{"compound": "SrNb₂O₆", "space_group": "#12", "expt.": "SrNb2O6 (P21/c): band gap = 4.18 eV (powder, UV-vis diffuse reflectance absorption edge)", "method": "HSE06", "calculated bandgap [eV]": 5.21}
{"compound": "BaSrCuGe", "space_group": "#160", "method": "PBEsol", "calculated bandgap [eV]": 0.00}
{"compound": "ordered Al₀.₅Ga₀.₅N", "space_group": "#115", "system": "3/3 superlattice", "method": "DD-r²SCANH", "calculated bandgap [eV]": 4.50}
{"compound": "HfMoS3Te", "space_group": "P3m1", "system": "+0.8% biaxial strain in the (0001) plane", "method": "HSE06", "calculated bandgap [eV]": 0.00}
{"compound": "Ag₃Si", "space_group": "#12", "method": "LDA", "calculated bandgap [eV]": 0.00}
{"compound": "In3AlAs2SbP", "space_group": "Cm", "method": "HISS+SOC", "calculated bandgap [eV]": 0.98}
{"compound": "ordered Sn₁.₅Si₁.₅Pb", "space_group": "#156", "method": "WC", "calculated bandgap [eV]": 0.00}
{"compound": "RbAgCdTe₂", "space_group": "#119", "system": "fixed RbNaCdTe₂ cell", "method": "r2SCAN", "calculated bandgap [eV]": 1.10}
{"compound": "Rb₂CaI₃Cl", "space_group": "#71", "method": "DD-r²SCANH", "calculated bandgap [eV]": 6.50}
{"compound": "Zn₃AsCl₃", "space_group": "#6", "method": "HSE06", "calculated bandgap [eV]": 2.13}
{"compound": "GeO₂", "space_group": "#62", "expt.": "GeO2 (rutile, P42/mnm): band gap = 4.68 eV (10 K, optical absorption)", "method": "GW (G₀W₀@PBEsol)", "calculated bandgap [eV]": 5.24}
{"compound": "chalcopyrite Ga₀.₅Al₀.₅As", "method": "HSE06", "calculated bandgap [eV]": 2.11}
{"compound": "ZrP2O6F2", "space_group": "P-3m1", "system": "+3% biaxial strain in the (0001) plane, other dimensions held", "method": "HSE06+D3(BJ)", "calculated bandgap [eV]": 5.69}
{"compound": "Li₂PbSe₂", "space_group": "#164", "method": "HSE06", "calculated bandgap [eV]": 2.18}
{"compound": "Ga4AlPAs4", "space_group": "R3m", "system": "-0.75% biaxial strain in the (0001) plane", "method": "HSEsol", "calculated bandgap [eV]": 1.56}
{"compound": "Sr₅Mg", "space_group": "#189", "system": "fixed Ca₅Mg cell", "method": "HISS+SOC", "calculated bandgap [eV]": 0.00}
{"compound": "ZnCd₃SSe₂Te", "space_group": "#8", "method": "DD-r²SCANH", "calculated bandgap [eV]": 1.69}
{"compound": "Y₂CuGe", "space_group": "#38", "method": "r2SCAN", "calculated bandgap [eV]": 0.00}
{"compound": "Sc₃Ti₃Ru₂Al₄", "space_group": "#139", "system": "shear strain of +6.75% between the [100] and [001] directions", "method": "WC", "calculated bandgap [eV]": 0.00}
{"compound": "BaMgPdCd", "space_group": "R3m", "method": "r2SCAN", "calculated bandgap [eV]": 0.00}
{"compound": "Ag₂HgZrS₂TeSe", "space_group": "#1", "method": "TASK", "calculated bandgap [eV]": 0.87}
{"compound": "Rh₃NiGa₂", "space_group": "#10", "system": "fixed Rh₃PtGa₂ cell", "method": "HISS", "calculated bandgap [eV]": 0.00}
{"compound": "In2AlN3", "space_group": "P3m1", "system": "-1.5% uniaxial strain along [0001]", "method": "HSE06", "calculated bandgap [eV]": 1.45}
{"compound": "3R-MoTe₂", "system": "under 6 GPa pressure", "expt.": "MoTe2 (P63/mmc) at ambient pressure: band gap = 1.0 eV (indirect, bulk)", "method": "B1WC", "calculated bandgap [eV]": 1.06}
{"compound": "TiWSi₂", "space_group": "#31", "method": "HSE06", "calculated bandgap [eV]": 0.00}
{"compound": "Sb₂SnSe₅", "space_group": "#1", "method": "rVV10", "calculated bandgap [eV]": 0.87}
{"compound": "RhAsS", "space_group": "#198", "expt.": "RhAsS (phase not stated): band gap = 1.2 eV", "method": "HSE06", "calculated bandgap [eV]": 1.92}
{"compound": "LiRuF₆", "space_group": "#149", "system": "(0001)-plane biaxial strain: +1.2%", "method": "HSE06", "calculated bandgap [eV]": 3.54}
{"compound": "MgGeO₃", "space_group": "#11", "expt.": "MgGeO3 (Pbca): optical gap = 5.68 eV (polycrystal, 295 K, diffuse reflectance)", "method": "HISS", "calculated bandgap [eV]": 6.30}
{"compound": "Si3C", "space_group": "P3m1", "method": "HISS", "calculated bandgap [eV]": 0.00}
{"compound": "ZrAuCd₄", "space_group": "#191", "system": "fixed ZrAuZn₄ cell", "method": "r²SCAN+SOC", "calculated bandgap [eV]": 0.00}
{"compound": "CuAgMnSiTe₄", "space_group": "#82", "method": "r2SCAN", "calculated bandgap [eV]": 0.50}